Computed values

## Ag2Ba2InS2Se4Y [#12], ε = +1.5% along [100], all other strain components zero
r²SCAN0 results
computed lowest direct bandgap: 2.299 eV

## CSi4Sn3 [#25], +1% biaxial strain parallel to (001)
PET-MAD-S 1.6 (machine-learned potential) results
elastic strain energy: 1.573 meV atom⁻¹
mean biaxial stress (tension positive): 1.138 GPa

## CoFePt2 [#47]
PET-OMat-S (machine-learned potential) results
formation energy from the elements: -0.17 eV per atom

## I2Sr2Te [#166]
SCAN+rVV10 results
computed VBM–CBM gap: 3.13 eV

## CuV2 [#164]
LAK results
electronic density of states near the Fermi level (within about 0.2 eV): 1.192 states/eV per atom

## BaPdSn2 [Cmcm]
AM05 results
remark: doubtful: it includes the strain energy of another functional's geometry
formation energy from the elements: -0.74 eV per atom

## C5H16N2O10P2 [#2], under 0.5 GPa pressure
CHGNet 0.3.0+D3(BJ) (machine-learned potential) results
mean atomic volume: 8.4 Å3/atom
experiment: C5H16N2O10P2 (P-1) at ambient pressure: volume = 8.76 Å³/atom (193 K, diffraction)

## CaMgPd2Si2 [#164]
PET-OMat-S (machine-learned potential) results
mean atomic volume: 18.4 Å3/atom

## CrHf2Mn [#225], -2% axial strain in the [111] direction
MACE-MPA-0 (machine-learned potential) results
mean atomic volume: 16.2 Å3/atom

## In2SeTe [#69]
PBEsol results
computed VBM–CBM gap: 0.00 eV

## Al5AsP2Sb2 [#44]
PET-OMAD-S (machine-learned potential) results
minimum optical phonon frequency ω_min at the Γ point (imaginary modes negative): 54.94 1/cm

## C9H9ClN2O2 [#2], +0.8% biaxial strain parallel to (001)
HSE06+D3(BJ) results
remark: doubtful
electron band mass: 2.86 mₑ